Sn3Si7 [R3m], -1.6% biaxial strain in the (0001) plane by DFT-PBEsol → energy relative to the unstrained cell 6.090 meV/atom, mean in-plane stress, positive in tension -2.517 GPa
trigonal NiAs2O6 [P-31m] by DFT-PBEsol → bulk modulus 172 GPa
monoclinic Fe4Ni [C2/m], (100) biaxial strain, ε = +1.5% by PET-OMat-S (machine-learned potential) → volume 12 Å³/atom
1T-SnSe2 [P-3m1], -3% biaxial strain in the (0001) plane by PBEsol0 → theoretical smallest direct gap 2.376 eV; vs measured: unstrained SnSe2 (P-3m1): smallest direct gap 1.62 eV (optical measurement)
orthorhombic Ga4Al2P5As [Pmm2] by PET-MAD-S 1.6 (machine-learned potential) (remark: without LO-TO splitting) → top optical phonon 460 cm-1
Zn4SSe2Te [P3m1] by DFT-r2SCAN → energy of formation -0.8 eV/atom
MgZrBi2 [R-3m] by DFT-PBEsol (remark: without LO-TO splitting) → top optical phonon 189 cm-1
Hf2ZrS2Se4, sheet, +2.25% uniaxial strain in its plane, at right angles to a shortest lattice vector, other dimensions held by HSE06@PBE → electron affinity 4.6 eV
trigonal In3GaSe3S [P3m1] by PBE+D3(BJ) → mean electron mass 0.08 m_e
monoclinic AsNbS4 [Cm] by DFT (LDA) → theoretical band gap 0.0 eV
wurtzite MgO [P63mc], +3% biaxial strain in the (11-20) plane, other dimensions held by DFT-PBEsol → lowest optical phonon at the zone centre (negative if imaginary) 183.2 cm⁻¹, mean electronic relative permittivity 3.060; vs measured: unstrained MgO (Fm-3m): electronic permittivity 2.95 (square of refractive index)
cubic Ti3Zn [Pm-3m] by WC → density of states at the Fermi level 0.954 states/eV per atom, mean Fermi velocity 2.000 10⁵ m/s
hexagonal NiGe (nickel monogermanide) [P6/mmm] by optB88-vdW → density of states within about 0.2 eV of the Fermi level 0.733 states/eV per atom
rocksalt rubidium bromide [Fm-3m] by DFT-PBE → mean electronic relative permittivity 2.460, long-wavelength refractive index (mean over directions) 1.569, birefringence (extraordinary less ordinary index) 0.000; vs measured: electronic permittivity 2.3, refractive index 1.5646 (rock-salt, at 486 nm)
monoclinic CaCdCl4 [C2/m] by DFT (LDA) → mean electron mass 0.44 m_e
CaMgPt6O8 [Pm-3], +2% biaxial strain in the (110) plane by DFT-PBE → density 11.33 g/cm³, mean distance to the nearest neighbour 2.106 Å, shortest distance from Ca to its first shell of neighbours 2.543 Å, longest distance from Ca to its first shell of neighbours 2.727 Å, strain normal to the (110) plane -2.666 %